Simulation summary

In3GaSb4 in P-43m, interstitial H by a hydrogen-like model (on r2SCAN+rVV10's band mass) (remark: a hydrogen-like estimate) → defect's donor level by HSE06, below the conduction-band bottom 0.00 eV, defect's deepest level by HSE06, from the nearer band edge 0.00 eV
Fe<sub>6</sub>Ga<sub>6</sub>Mn in No. 71 by r2SCAN → elongation of the equilibrium shape 1.045, flatness of the equilibrium shape 1.01, share of the equilibrium shape on its main form of face 24 %, mean surface energy of the equilibrium shape 1.72 J/m², formation energy of a 5 nm particle 0.039 eV per atom, sphericity of the equilibrium shape 0.95
BaCu<sub>16</sub>Se<sub>32</sub>Si<sub>8</sub>Sr<sub>7</sub> in No. 23, (010) face by r2SCAN → surface energy 0.24 J/m²
ZnAs in Pbca by HSE06 → complexity factor of the holes in HSE06 2.3, hole mass in HSE06, in the lightest direction 0.20 mₑ, hole mass in HSE06, in the heaviest direction 0.63 mₑ, least vertical distance from the holes' band to the next, near its edge, in HSE06 0.00 eV, assured complexity factor of the holes in HSE06 2.3, assured density-of-states mass of the holes in HSE06 0.55 mₑ
Ga<sub>2</sub>O<sub>6</sub>Sr<sub>3</sub> in No. 139 by r2SCAN → density 5.52 g/cm³, energy above competing phases 15 meV/atom, cohesive energy 5.18 eV/atom
GeMo<sub>3</sub> in No. 133 by r2SCAN → shear modulus 89 GPa, Young's modulus 237 GPa
ordered TiSn<sub>0.5</sub>Si<sub>1.5</sub> in No. 20 by r2SCAN → bulk modulus 126 GPa
SbSc<sub>3</sub>Te<sub>2</sub> in No. 71, O at an interstitial site (O<sub>i</sub>) by r2SCAN+rVV10 → binding energy of one added O atom 4.13 eV, volume that one added O atom takes up 13.7 Å³, change of the cell's net moment with one O atom added 0.44 μB
N<sub>9</sub>ScTi<sub>9</sub> in No. 2, (110) face by PBEsol → surface energy 1.62 J/m²
CoNi<sub>3</sub>Si<sub>8</sub> in No. 221, non-spin-polarized by r2SCAN → energy of formation -0.41 eV per atom
Ruddlesden–Popper O<sub>7</sub>Sr<sub>3</sub>Ti<sub>2</sub> in No. 139, (001) face by the study of adsorption in HSE06+D4 (starting from r2SCAN's structures) → adsorption energy of H2O by HSE06+D4 -0.93 eV
CeIn<sub>3</sub> in No. 221, (111) face by RPBE (remark: on (111), next to Ce and In) → barrier to splitting gaseous H2 in RPBE 0.435 eV, barrier to splitting adsorbed H2 in RPBE 0.52 eV, transition-state energy for splitting H2 in RPBE 0.43 eV, energy of H2's fragments side by side in RPBE 0.11 eV
MgHgTe2 in I-42d by the study of doping limits (r2SCAN+rVV10, against HSE06's band edges) → p-type doping limit above the valence-band top 0.15 eV, n-type doping limit below the conduction-band bottom 0.17 eV, lower doping limit 0.15 eV
CHf<sub>2</sub>N<sub>4</sub> in No. 164 by HSE06 → computed band gap 3.54 eV
F<sub>36</sub>MnMo<sub>3</sub>O<sub>4</sub>Sb<sub>4</sub> in No. 1 by r2SCAN+U+rVV10 → shear modulus 10 GPa, Young's modulus 26 GPa
MnIn24Si11S36 in P1 by HSE06 → computed least direct gap 1.33 eV
Ge<sub>3</sub>Sc<sub>2</sub> in No. 71 by r2SCAN → density 5.41 g/cm³, energy above competing phases 54 meV/atom, cohesive energy 4.60 eV/atom, states at Fermi level 0.45 per eV per atom
columbite-type magnesium metavanadate by HSE06 → volume 10.0 Å³ per atom [experiment: MgV2O6 (C2/m): volume 11.28 Å³/atom (diffraction)]
PrH2I in R-3m by r2SCAN+rVV10 → density 5.60 g/cm³, energy above competing phases -10 meV/atom
CdS<sub>2</sub>O<sub>6</sub>F<sub>2</sub> (cadmium fluorosulfate) in No. 147 by a fit to the RPA's screening (on r2SCAN's bands) → inverse range of the screening 1.40 Å⁻¹
AlCo<sub>6</sub>Ge in No. 123 by r2SCAN → largest atomic moment 1.98 μB, magnetisation 1.18 T, size of the spin polarisation at Fermi level 15 %, lead of parallel spins over the best other order 150 meV per magnetic atom
CdHg<sub>2</sub>S<sub>4</sub>Zn in No. 121 by r2SCAN → volume 24.0 Å³ per atom
thallium molybdenum purple bronze (Mo<sub>6</sub>O<sub>17</sub>Tl) by r2SCAN, for its lowest face → surface energy 0.21 J/m², work function 4.72 eV
La<sub>2</sub>N<sub>3</sub>W in No. 12, (001) face by r2SCAN → work function 2.11 eV